First-principles data

r²SCAN+rVV10 gives IBrCl2 [P-1, no. 2] a V/N of 31.1 Å³ per atom.
r²SCAN+rVV10 gives Na4PmTb3Te8 [R-3m, no. 166] a V/N of 31.5 Å³ per atom.
DFT (r2SCAN) gives SrAg [Cmcm, no. 63] a V/N of 31.6 Å³ per atom. In the lab, SrAg (Pnma) shows a volume of 31.59 Å³/atom (diffraction).
r²SCAN+rVV10 predicts that C10H10Cl2N2 [P-1, no. 2] has a V/N of 10.6 Å³ per atom. In the lab, it shows a volume of 11.38 Å³/atom (297 K, diffraction).
r²SCAN+rVV10 gives Tl3BrF2 [P2_1/m, no. 11] a V/N of 25.7 Å³ per atom.
DFT (r2SCAN) gives Ba2MgAg4Ge3 [P-4m2, no. 115] a V/N of 23.6 Å³ per atom.
DFT (r2SCAN) gives Na2Ga2SeS2 [C2/m, no. 12] a V/N of 22.3 Å³ per atom.
DFT (r2SCAN) predicts that CeEu3O6 [R-3, no. 148] has a V/N of 16.6 Å³ per atom.
r²SCAN+U predicts that BaSr4Fe5O15 [Cmmm, no. 65] has a V/N of 11.6 Å³ per atom.
DFT (r2SCAN) predicts that Ti2Co4Al3 [P-3m1] has a V/N of 12.8 Å³ per atom.
DFT (r2SCAN) predicts that Y8NiAg2 [C2/m] has a V/N of 27.1 Å³ per atom.
DFT (r2SCAN) predicts that Sr4GeSi [R-3m] has a V/N of 37.1 Å³ per atom.
DFT (r2SCAN) gives Ca3MgAu3 [Cmcm, no. 63] a V/N of 24.7 Å³ per atom.
r²SCAN+rVV10 predicts that C22H20B2F8N4 [P-1] has a V/N of 9.2 Å³ per atom.
DFT (r2SCAN) gives Li2CaCdSb2 [Pmc2_1, no. 26] a V/N of 24.7 Å³ per atom.
DFT (r2SCAN) predicts that ZrCuIn [Cmcm, no. 63] has a V/N of 18.2 Å³ per atom.
DFT (r2SCAN) predicts that La2Pt3Al4Si2 [Cmmm] has a V/N of 19.5 Å³ per atom.
DFT (r2SCAN) gives V12RuGe3 [Pmmm, no. 47] a V/N of 13.3 Å³ per atom.
DFT (r2SCAN) gives Ca2Mg [I4/mmm, no. 139] a V/N of 35.4 Å³ per atom.
DFT (r2SCAN) predicts that BaSrNbO4 [I4mm, no. 107] has a V/N of 15.4 Å³ per atom.
DFT (r2SCAN) gives Ba2Ag3Ga5 [Ibam, no. 72] a V/N of 23.1 Å³ per atom.
DFT (r2SCAN) gives CeCu2NpO2Se2 [P4mm, no. 99] a V/N of 17.4 Å³ per atom.
r²SCAN+rVV10 predicts that C5H5NO4S [P2_12_12_1, no. 19] has a V/N of 9.4 Å³ per atom. Experimentally, it has a volume of 9.94 Å³/atom (293 K, diffraction).
DFT (r2SCAN) gives ordered Hf0.5Ti0.5Fe2 [P-3m1, no. 164] a V/N of 13.9 Å³ per atom.